First-principles data

L12 NbRh3, biaxial ε∥ = -3%, (111) plane by r²SCAN (remark: doubtful) → energy relative to the unstrained cell 54.02 meV/atom
tetragonal Hf2ZrSiO8 (I-42m) by HISS → calculated band gap 6.8 eV
PdNiAgSn (I-4m2) by rev-vdW-DF2 → energy of formation -0.2 eV per atom
Ba2MgSeO6 (Fm-3m) by HSE06 → Poisson's ratio (Hill average) 0.251, longitudinal speed of sound in a polycrystal 6.081 km/s, transverse speed of sound in a polycrystal 3.507 km/s, elastic Debye temperature 499.1 K
cubic intermetallic Mg2LiAg (Fm-3m) by r²SCAN+rVV10 → energy of formation -0.2 eV per atom
monoclinic Ba4SbAs3O14 (C2/m) by r²SCAN → mean electronic relative permittivity 4.393, long-wavelength refractive index (mean over directions) 2.096
monoclinic Ti3TaGe2 (titanium tantalum germanide) (P2/m) by LDA → density of states within about 0.4 eV of the Fermi level 0.785 states/eV per atom
hexagonal intermetallic Zr3Ga (P6_3/mmc) by r²SCAN → density 6.903 g/cm³, mean distance to the nearest neighbour 2.995 Å, lattice constant a 6.147 Å, lattice constant c 5.048 Å, mean distance from the Ga site to its 12 nearest neighbours 3.064 Å
rhombohedral intermetallic Nb4Rh (R-3m) by r²SCAN → lattice constant a 4.608 Å, lattice constant c 13.91 Å, density 9.242 g/cm³, mean distance to the nearest neighbour 2.765 Å
monoclinic LiC2Se2 (C2/m) by DD-PBE0 → calculated smallest direct gap 1.768 eV
orthorhombic Na2HgBr2Cl2 (Cmmm) by PBEsol → volume 27 Å³ per atom
rhombohedral Be3ZnS3Se (R3m) by PET-MAD-S 1.6+D3(BJ) (machine-learned potential) (remark: without LO-TO splitting) → top optical phonon 636 cm⁻¹
hexagonal intermetallic ZrNi2Sn (P6_3/mmc) by HSE06 → volume 16 Å³ per atom [experiment: ZrNi2Sn (Fm-3m): volume 15.45 Å³/atom (diffraction)]
BaSr2Tl3S3Cl3 (Cm), +1% biaxial strain in the (001) plane by PBEsol (remark: without LO-TO splitting) → top optical phonon 213 cm⁻¹
tetragonal intermetallic La3Ga (I4/mmm) by AM05 → volume 28 Å³ per atom
monoclinic LiPbCl3 (lithium lead chloride) (Pm) by PBEsol → mean electron mass 0.81 electron masses
monoclinic SnSTe (C2/m) by r²SCAN+rVV10 (remark: without LO-TO splitting) → top optical phonon 286 cm⁻¹
orthorhombic Sn2Ge5C (Cmm2) by PBEsol → density of states within about 0.4 eV of the Fermi level 0.194 states/eV per atom, shear modulus (Hill average) 36.39 GPa, Young's modulus (Hill average) 93.18 GPa, highest zone-centre vibration of the computed cell 485.1 cm⁻¹, Poisson's ratio (Hill average) 0.280, Vickers hardness (empirical estimate) 5.496 GPa
rhombohedral K2ClBr (R-3m) by BEEF-vdW → calculated smallest direct gap 4.530 eV
BaCa2PAs (P4mm) by PBEsol → shear modulus (Hill average) 9.00 GPa, Young's modulus (Hill average) 24.52 GPa, elastic constant C11 55.32 GPa, elastic constant C12 11.32 GPa, elastic constant C13 23.21 GPa
LiBa2AgSb2 (P-6m2) by PBEsol → lowest optical phonon at the zone centre (negative if imaginary) 55.73 cm⁻¹
BaMgPtO3 (C2/m) by HSE06 → calculated band gap 2.7 eV
SnC2N4 (Pn-3m) by HSE06 → energy of formation 0.4 eV per atom
MgTe (R3m), -1% biaxial strain in the (0001) plane by PBEsol+D3(BJ) → energy relative to the unstrained cell 1.238 meV/atom, mean in-plane stress, positive in tension -0.615 GPa
rhombohedral SnGeSi6 (R3) by PBEsol → lattice constant a 9.716 Å, lattice constant c 5.784 Å, density 3.791 g/cm³, mean distance to the nearest neighbour 2.386 Å
monoclinic NaCu2PSeS3 (Cm) by HSE06 → energy of formation -0.6 eV per atom
monoclinic Na2LiSe3 (sodium lithium selenide) (Cm) by HSE06 → calculated smallest direct gap 2.068 eV
Zr2Ta3Al (Cmmm) by AM05 → density of states within about 0.4 eV of the Fermi level 1.159 states/eV per atom
monoclinic Lu2Sc2N2O3 (Cm) by PBEsol → energy of formation -2.7 eV per atom
monoclinic FrBrCl (C2/m) by PBEsol → bulk modulus 9 GPa
rhombohedral HfZr2C2 (hafnium zirconium carbide) (R-3m) by r²SCAN → resistivity times mean free path, ρλ (along c) 35.41 10⁻¹⁶ Ω m²
monoclinic intermetallic Nb6Pt3CuNi2 (C2/m), at 10 GPa by rev-vdW-DF2 → density of states within about 0.4 eV of the Fermi level 0.649 states/eV per atom